When gudmundite (FeSbS) is calculated with rev-vdW-DF2, the computed minimum vertical gap between the valence and conduction bands is 0.66 eV. When SnSb2Te4 in R-3m is calculated with HSE06, the computed minimum vertical gap between the valence and conduction bands is 0.65 eV. We ran HSE06 on SbF3 in No. 40 and found that its computed minimum vertical gap between the valence and conduction bands is 6.11 eV and its computed band gap including spin-orbit coupling is 5.61 eV. Experimentally, it has an optical gap of 4.3 eV (UV-vis-NIR absorption edge). When Ga2Ba4O7 in No. 14 is calculated with HSE06, the computed minimum vertical gap between the valence and conduction bands is 5.07 eV. When PbZrO4 in P-421m is calculated with HSE06, the computed minimum vertical gap between the valence and conduction bands is 2.52 eV. When Ti3Ba4O10 in No. 42 is calculated with HSE06, the computed minimum vertical gap between the valence and conduction bands is 4.12 eV. We ran HSE06 on SnPbTeSe in No. 160 and found that its computed minimum vertical gap between the valence and conduction bands is 0.41 eV and its computed band gap including spin-orbit coupling is 0.00 eV. When yttrium gallium garnet (Ga5Y3O12) is calculated with r2SCANh, the computed minimum vertical gap between the valence and conduction bands is 5.22 eV, the D_calc is 5.83 g/cm^3 and the energy relative to competing phases is -49 meV atom⁻¹. As measured, it has a band gap of 6.6 eV (garnet, 298 K) and a density of 5.794 g/cm³ (cubic). When SnAg2BaS4 in No. 23 is calculated with HSE06, the computed minimum vertical gap between the valence and conduction bands is 1.94 eV. When PtCd6O8 in No. 225 is calculated with HSE06, the computed minimum vertical gap between the valence and conduction bands is 1.14 eV. We ran r2SCAN on perovskite ScLaO3 and found that its computed minimum vertical gap between the valence and conduction bands is 4.50 eV. Measurements on it find a band gap of 6.0 eV (onset of optical conductivity). When ZnCdTe2 in No. 122 is calculated with HSE06, the computed minimum vertical gap between the valence and conduction bands is 1.88 eV and the computed band gap including spin-orbit coupling is 1.59 eV. We ran HSE06 on Cu3VTe4 in P-43m and found that its computed minimum vertical gap between the valence and conduction bands is 1.40 eV, its D_calc is 5.85 g/cm^3 and its energy relative to competing phases is 57 meV atom⁻¹. When Zr2MgO5 in No. 63 is calculated with HSE06, the computed minimum vertical gap between the valence and conduction bands is 6.23 eV, the computed band gap including spin-orbit coupling is 6.10 eV, the D_calc is 4.44 g/cm^3 and the energy relative to competing phases is 32 meV atom⁻¹. We ran HSE06 on K4Bi2O5 in P-1 and found that its computed minimum vertical gap between the valence and conduction bands is 3.79 eV. When BaSrNBr in R3m is calculated with HSE06, the computed minimum vertical gap between the valence and conduction bands is 2.54 eV, the D_calc is 4.94 g/cm^3 and the energy relative to competing phases is 5 meV atom⁻¹. When cubic perovskite SnBaO3 is calculated with r2SCANh, the computed minimum vertical gap between the valence and conduction bands is 3.01 eV, the computed band gap including spin-orbit coupling is 2.55 eV, the D_calc is 7.23 g/cm^3 and the energy relative to competing phases is -38 meV atom⁻¹. When it is measured, the smallest direct gap is 3.1 eV (cubic perovskite, single crystal, optical transmission), the band gap is 3.0 eV (cubic perovskite, indirect, approximate) and the density is 7.24 g/cm³. We ran HSE06 on triclinic Mo2Ag2O7 and found that its computed minimum vertical gap between the valence and conduction bands is 3.06 eV. In the lab, Mo2Ag2O7 (P-1) shows a smallest direct gap of 2.71 eV (diffuse reflectance). We ran HSE06 on GaIn3O6 in No. 206 and found that its computed minimum vertical gap between the valence and conduction bands is 2.83 eV and its computed band gap including spin-orbit coupling is 2.75 eV. When monoclinic Y2O3 in C2/m is calculated with HSE06, the computed minimum vertical gap between the valence and conduction bands is 5.82 eV. As measured, Y2O3 (Ia-3) has a band gap of 5.6 eV (approximate). When HgMgTe2 in No. 122 is calculated with HSE06, the computed minimum vertical gap between the valence and conduction bands is 1.56 eV. We ran HSE06 on In2MgCu2S5 in No. 8 and found that its computed minimum vertical gap between the valence and conduction bands is 1.26 eV. When SnZn2S4 in No. 121 is calculated with r2SCANh, the computed minimum vertical gap between the valence and conduction bands is 2.86 eV, the computed band gap including spin-orbit coupling is 2.85 eV, the D_calc is 3.98 g/cm^3 and the energy relative to competing phases is 39 meV atom⁻¹. We ran r2SCAN on Sc2ZnS4 in No. 227 and found that its computed minimum vertical gap between the valence and conduction bands is 0.93 eV. In the lab, it shows a band gap of 2.1 eV (spinel).